Calculated properties

We ran DFT (PBEsol) on MgAg2SnTe4 [Fmm2] and found that its calculated band-gap energy is 0.00 eV.
We ran HSE06 hybrid DFT on NaAcFeH6 [P3m1, No. 156] and found that its calculated E_g^dir is 3.049 eV.
When AuPb [P2_1/m, No. 11] (on the lattice of AuSn) is calculated with DFT (PBEsol), the calculated band-gap energy is 0.00 eV.
We ran HSE06+D3(BJ) on C4H8N3O4As [P1] (at 2 GPa) and found that its calculated band-gap energy is 4.50 eV.
We ran HSE06 hybrid DFT on Ba2TiSnO6 [P4/mmm, No. 123] and found that its calculated E_g^dir is 4.484 eV.
When CaBi2HfO6 [R3, No. 146] is calculated with MACE-MPA-0 (machine-learned potential), the bulk elastic modulus is 84 GPa.
We ran r2SCAN meta-GGA on β-Y2NCl3 [C2/m] (+2.4% uniaxial strain along [010]) and found that its electron effective mass m* is 1.41 m₀.
We ran TM on KInAs [C2/m, No. 12] and found that its E_form is -0.43 eV/atom.
When PbSrPBr [R3m, No. 160] (+1% uniaxial strain along [1-100]) is calculated with vdW-DF-cx, the electron effective mass m* is 0.29 m₀.
We ran HSE06 hybrid DFT on Ca2HfNbSe6 [P4/mmm, No. 123] (on the lattice of Sr2HfNbSe6) and found that its calculated band-gap energy is 0.00 eV.
When rhombohedral graphite (C) [R-3m] (at 8 GPa) is calculated with r2SCAN+rVV10, the cell parameter a is 2.443 Å, the c-axis lattice parameter is 9.029 Å, the mass density is 2.565 g/cm³, the mean distance to the closest neighbouring atom is 1.410 Å, the shortest C–neighbor distance in the first coordination shell is 1.410 Å and the first-shell C bond distance (max.) is 1.410 Å. In experiments on C (lonsdaleite, P63/mmc) at ambient pressure, the density is 3.51 g/cm³. In experiments on C (β-graphite (rhombohedral, 3R), R-3m) at ambient pressure, a = 2.456, c = 10.044 Å.
We ran GW (G₀W₀@PBEsol) on LiSbS2 [Pnma, No. 62] (at 3 GPa) and found that its calculated E_g^dir is 2.541 eV and its 50th-percentile optical transition energy is 5.145 eV.
When Cs4Sr2Cl4IBr3 [Amm2, No. 38] is calculated with DFT (PBEsol) (remark: doubtful), the reflectivity at 589 nm is 8.073 %, the refractive index at 589 nm is 1.794, the 589 nm extinction coefficient is 0.000 and the 193 nm extinction coefficient is 0.790.
When Mg2LaTaO6 [R-3, No. 148] (at 10 GPa) is calculated with DFT (PBEsol), the calculated E_g^dir is 4.379 eV.
When orthorhombic-I ZrO2 (+0.8% biaxial strain in the (001) plane) is calculated with r2SCAN meta-GGA, the cell parameter a is 5.142 Å, the unit-cell parameter b is 10.18 Å, the c-axis lattice parameter is 5.243 Å, the mass density is 5.964 g/cm³, the mean distance to the closest neighbouring atom is 2.096 Å and the shortest O–neighbor distance in the first coordination shell is 2.062 Å. When ZrO2 (Pbca) is measured, a = 10.086, b = 5.261, c = 5.091 Å (powder, time-of-flight neutron diffraction, on the paper's own axes). When unstrained ZrO2 (baddeleyite, P21/c) is measured, the density is 5.69 g/cm³ (specific gravity of pigment).
When Mo2Cr3 [I4/mmm, No. 139] is calculated with r2SCAN meta-GGA, the cell volume per atom is 13.1 Å³ per atom.